Calculated properties

At the DFT (PBE) level, CsSCN (Pnma) shows a lattice constant a of 8.219 Å, a unit cell dimension b of 6.598 Å and a c of 8.510 Å. As measured, it has a = 7.978, b = 6.332, c = 8.332 Å (diffraction, on the paper's own axes). At the HSE06 hybrid DFT level, K2Mn(SO4)2·2H2O (P-1) shows a volume of 12.2 A^3/atom. When it is measured, the volume is 11.94 Å³/atom (diffraction). According to MS2, Sr(OH)2 (Pnma) has a volume of 11.7 A^3/atom. According to DFT (PBE), pyrite-type OsS2 has an E_f of -0.37 eV atom⁻¹. Experiment gives OsS2 (Pa-3) a formation enthalpy of -0.506 eV/atom (298 K). At the r2SCAN+D3 level, transjordanite (Ni2P) shows a volume of 10.7 A^3/atom. As measured, it has a volume of 11.17 Å³/atom (diffraction). At the HSEsol level, Lu7CsS11 (Cmce) shows an E_f of -2.25 eV atom⁻¹. According to r2SCANh, 6H-B NiBa3Sb2O9 has a volume of 13.8 A^3/atom. As measured, it has a volume of 14.15 Å³/atom (diffraction). At the SCAN level, Heusler SnHfRu2 shows a volume of 16.2 A^3/atom. According to SCAN, zincblende BeTe has a polycrystalline shear modulus G of 42.8 GPa, an isotropic Young's modulus of 104 GPa, a ν (polycrystalline) of 0.209, an elastic modulus C11 of 101 GPa, an elastic modulus C12 of 38.4 GPa and an elastic modulus C13 of 38.4 GPa. In experiments on BeTe (F-43m), the C11 is 89 GPa (film, Raman frequencies of folded acoustic phonons). According to PBE0, Li2MoO4 (R-3) has a calculated band-gap energy of 6.90 eV. At the PBE+D3 level, Pt5Se4 (P21/c) shows a volume of 18.5 A^3/atom. In experiments on Pt5Se4 (P21/c), the volume is 18.35 Å³/atom (diffraction). According to SCAN, Cs2AgBiBr6 (Fm-3m) has an incompressibility of 26 GPa. In the lab, it shows a bulk modulus of 27.3 GPa.